- Mn1 Pt1 S1 Se3, 2D form: DFT (PBE) (remark: doubtful) ionization potential 5.61 eV
- InPS4 in I-4, neutral In-on-P antisite, 30-atom cell: DFT (LDA) computed maximum gap around the Fermi energy 1.702 eV, computed energy of the lowest unoccupied state relative to the highest occupied state 0.000 eV; vs experiment: undoped InPS4 (I-4): band gap 3.44 eV
- Mg6 Se5 Te1 in P31m, trigonal: DFT (PBEsol) density 3.397 g/cm^3, mean distance to the closest neighbouring atom 2.585 Å, unit-cell parameter a 7.405 Å, cell parameter along the c axis 6.879 Å, average distance from Te to its 4 nearest neighbors 2.770 Å, average distance from Se to its 4 nearest neighbors 2.576 Å
- WS2 in P63/mmc, sheet, 4 layers: r²SCAN+rVV10 computed smallest direct gap 1.929 eV; vs experiment: bulk WS2 (P63/mmc): smallest direct gap 1.98 eV (300 K, A exciton transition energy, exciton binding not added)